We ran PBE on ω-Ta and found that its volume is 18.6 Å³ per atom. In the lab, Ta (P-421m) shows a volume of 18.41 Å³/atom (diffraction).

When In3Ga2BN6 (space group P3m1) is calculated with GFN1-xTB (tight binding), the volume is 13.7 Å³ per atom.

When MgZn3Se2Te2 (space group P3m1, trigonal) (biaxially strained by +1.6% in the (0001) plane) is calculated with PBEsol, the volume is 26.7 Å³ per atom.

When BaAlGa (space group P-6m2, hexagonal) is calculated with PET-MAD-S 1.6 (machine-learned potential), the volume is 29.7 Å³ per atom.

When Hf5ZrN6 (space group P-6m2, hexagonal) (under an applied pressure of 16 GPa) is calculated with r2SCAN, the volume is 11.0 Å³ per atom.

We ran Tersoff (force field) on SiGe (space group Pm) and found that its volume is 21.3 Å³ per atom.

When CaPbTi2O6 (space group P4/mmm, tetragonal) (under an applied pressure of 8 GPa) is calculated with PBE, the volume is 11.6 Å³ per atom.

We ran PBE on TiTaSi2 (space group Pm) (at 5 GPa) and found that its volume is 14.9 Å³ per atom.

We ran PET-MAD-S 1.6 (machine-learned potential) on ZnSiN2 (space group P3m1, trigonal) (uniaxial strain ∥ [0001]: +2%) and found that its volume is 10.6 Å³ per atom.

When LuOs2Si2 (space group I4/mmm, tetragonal) (biaxially strained by +1.5% in the (100) plane) is calculated with PET-OMat-S (machine-learned potential), the volume is 16.8 Å³ per atom.

We ran PBE on SnO2 (space group I-4, tetragonal) and found that its volume is 24.1 Å³ per atom. Experimentally, SnO2 (P42/mnm) has a volume of 11.91 Å³/atom (diffraction).

When SnSi2O6 (space group C2, monoclinic) (biaxially strained by -2.25% in the (001) plane) is calculated with PBEsol, the volume is 13.6 Å³ per atom.

When K4CuP2 (space group R-3m, rhombohedral) is calculated with PET-OMat-S (machine-learned potential), the volume is 34.0 Å³ per atom.

When In3Al3N4P2 (space group P3m1, trigonal) is calculated with PBEsol, the volume is 16.0 Å³ per atom.

We ran SevenNet-l3i5 (machine-learned potential) on W7Mo (space group C2/m, monoclinic) and found that its volume is 16.2 Å³ per atom.

We ran PBEsol on BaPbZr2O6 (space group Pmm2, orthorhombic) (uniaxial strain ∥ [001]: +0.5%) and found that its volume is 14.5 Å³ per atom.